Simulation summary

## tin silicide Sn$_3$Si (P$\bar{4}$m2), (100) biaxial strain, ε = -3%
GFN1-xTB (tight binding) results
cell volume per atom: 29.8 Å^3/atom

## Nb-Ir compound NbIr$_3$ (Pm$\bar{3}$m)
PBEsol results
elastic tensor component C$_{44}$: 269.8 GPa
ν (Hill average): 0.236
v$_L$ (polycrystal): 5.809 km s⁻¹
transverse acoustic velocity v$_T$ in polycrystalline form: 3.415 km s⁻¹
θ$_D$^el: 460.9 K

## lead bismuth tantalum sulfide Pb$_2$BiTaS$_6$ (C2/m)
RPBE results
harmonic average of the effective mass of holes over crystal directions: 0.441 m0

## niobium vanadium sulfide NbVS$_4$ (P$\bar{6}$m2)
PBE results
theoretical electronic band gap: 0.00 eV

## InGa$_5$As$_5$Sb (P3m1), (0001) biaxial strain, ε = +1.2%
GFN1-xTB (tight binding) results
strain energy per atom: 2.642 meV atom⁻¹
average in-plane stress (tensile positive): 1.374 GPa

## Hf$_2$ZrGeO$_8$ (P2/m), (001) biaxial strain, ε = -1%
PBEsol results
harmonic average of the effective mass of holes over crystal directions: 1.935 m0
strain energy per atom: 2.341 meV atom⁻¹
average in-plane stress (tensile positive): -2.991 GPa

## cobalt palladium silicide CoPd$_2$Si$_6$ (P$\bar{3}$m1)
MACE-MPA-0 (machine-learned potential) results
remark: doubtful: it relaxed to a cell whose proportions differ from the given one's by over 8%
formation energy from the elements: -0.28 eV per atom

## tetragonal spinel trimanganese tetroxide
PBEsol results
remark: not the ground state
length of lattice vector a: 5.764 angstrom
lattice constant c: 9.344 angstrom
mass per unit volume: 4.896 g/cm3
average distance from each atom to its closest neighbor: 1.945 angstrom
measured: a = 5.763, c = 9.469 Å (tetragonal spinel, 298 K, synchrotron powder XRD), density 4.7 g/cm³ (hausmannite)